Computed values

Pd7Co (space group I4/mmm)
functional: MACE-MPA-0 (machine-learned potential)
remark: not the ground state
enthalpy of formation: 0.0 eV per atom

In12C2P3N (space group P1), (001) biaxial strain, ε_∥ = +2.4%, ε_⊥ = 0
functional: hybrid DFT (HSE06)
calculated E_g: 0.0 eV

Sc2O3 (space group C2/m), strained +2.4% in shear between [001] and [010]
functional: rigid-ion Morse (force field)
E_strained − E_unstrained: 1.392 meV/atom
shear stress τ: 1.520 GPa

BaAu2 (space group P6/mmm)
functional: SOGGA11
cell volume per atom: 29 Å3/atom
experiment: volume = 27.44 Å³/atom (diffraction)